RbAgF3 (#221), -0.5% uniaxial strain along [111] by DFT (LDA) (remark: without LO-TO splitting) => maximum zone-center phonon frequency (no LO-TO splitting) 479 cm-1; vs experiment: unstrained RbAgF3 (tetragonal distorted perovskite, I4/mcm): highest zone-centre phonon 477 cm⁻¹ (powder, 300 K, Raman)
Pb2TiZrO6 (#225), on the lattice of Pb2HfZrO6 by DFT (r2SCAN) => calculated band-gap energy 2.7 eV
W3Re7 (#156) by MACE-MPA-0 (machine-learned potential) => formation enthalpy 0.2 eV per atom
rutile iridium dioxide by SCAN => N(E) within ~0.2 eV of EF 0.468 states/eV per atom
Heusler Rh2CuSn, +1.2% biaxial strain in the (001) plane by DFT (PBE) (remark: without LO-TO splitting) => maximum zone-center phonon frequency (no LO-TO splitting) 197 cm-1
BiAsSTe2, atomically thin sheet by HSE06@PBE (remark: doubtful) => ionisation energy 5.4 eV
VNbO4 (#65) by hybrid DFT (HSE06) => maximum local spin moment 1.469 Bohr magnetons
Ag5NiSn2 (#6), +0.5% biaxial strain in the (100) plane by SevenNet-0 (machine-learned potential) => mean atomic volume 18 Å³ per atom
Ga2PSb (#123) by DFT (PBEsol) => formation enthalpy 0.1 eV per atom
BaSrHf2O6 (I-42m) by DFT (PBE) => CBM effective mass 0.61 m_e
Ag3In4Bi (Pm) by DFT (PBEsol) => N(E) within ~0.2 eV of EF 0.363 states/eV per atom
rock-salt sodium hydride, +2% biaxial strain in the (001) plane, other dimensions held by DFT (LDA) => lowest Γ-point phonon frequency excluding acoustic modes (imaginary reported as negative) 495.4 cm-1, mean high-frequency relative permittivity 3.336
KNaSi7 (P3m1) by DFT (PBE) => formation enthalpy 0.2 eV per atom
Mg2YCSb (#123) by DFT (LDA) => N(E) within ~0.2 eV of EF 0.120 states/eV per atom
PbZnF4 (#36) by r²SCAN+rVV10 => formation enthalpy -2.6 eV per atom
MnPtGa (#194) by DFT (LDA) => mean atomic volume 14 Å³ per atom; vs experiment: volume 15.08 Å³/atom (diffraction)
Cd3GaN (Pm-3m) by PET-OMat-S (machine-learned potential) => mean atomic volume 20 Å³ per atom
Sc2Os2O7 (#227) by DFT (PBEsol) (remark: doubtful) => mean atomic volume 11 Å³ per atom
InAl2As3 (#156), +0.8% uniaxial strain along [0001] by DFT (PBEsol) => lowest Γ-point phonon frequency excluding acoustic modes (imaginary reported as negative) 47.09 cm-1
MgCu6Zn (P4/mmm), -0.8% biaxial strain in the (110) plane by DFT (PBEsol) => mean atomic volume 12 Å³ per atom
wurtzite boron monophosphide, at 5 GPa by GFN1-xTB (tight binding) => mean atomic volume 12 Å³ per atom; vs experiment: BP (F-43m) at ambient pressure: volume 11.77 Å³/atom (diffraction)
Nb2CN (#44), +1% biaxial strain in the (001) plane by DFT (PBE) => N(E) within ~0.2 eV of EF 0.536 states/eV per atom, average vF 3.299 10⁵ m/s, energy relative to the unstrained structure 4.422 meV atom⁻¹, ⟨σ∥⟩ (tension positive) 6.358 GPa
GeYGa3Te7 (P3m1) by rVV10 => N(E) within ~0.4 eV of EF 0.458 states/eV per atom
BaSrZrNbO6 (#216), +1.6% biaxial strain in the (110) plane by TPSS => calculated band-gap energy 0.0 eV
CdMgZn2Se4 (#111), +2.4% biaxial strain in the (110) plane, other dimensions held by DFT (PBEsol) => CBM effective mass 0.09 m_e
chalcopyrite magnesium silicon arsenide (#122) by DFT (LDA) => CBM effective mass 0.34 m_e
W3TiS3Se5 (#156) by GFN1-xTB (tight binding) (remark: without LO-TO splitting) => maximum zone-center phonon frequency (no LO-TO splitting) 416 cm-1
Pb6SeTe5 (P2/m), +3% shear strain between [100] and [001] by DFT (PBEsol) => average distance from each atom to its closest neighbor 3.132 Å, d_min(Se–first shell) 3.051 Å, first-shell Se bond distance (max.) 3.127 Å
GeSi2N4 (#11), +1.6% uniaxial strain along [010] by DFT (PBEsol) (remark: doubtful) => energy relative to the unstrained structure 3.767 meV atom⁻¹
Hf3Zr2Se10 (#164), -0.5% biaxial strain in the (0001) plane by PBE+D3(BJ) => mean atomic volume 24 Å³ per atom
Ru5CuAl6 (#65) by PW91 (remark: doubtful: it includes the strain energy of another functional's geometry) => formation enthalpy -0.6 eV per atom
WVS4 (#187), +0.5% biaxial strain in the (0001) plane by PBE+D3(BJ) => unit-cell edge length a 3.164 Å, unit-cell parameter c 11.84 Å, theoretical density 5.872 g cm⁻³, average distance from each atom to its closest neighbor 2.378 Å, d_min(S–first shell) 2.348 Å, first-shell S bond distance (max.) 2.408 Å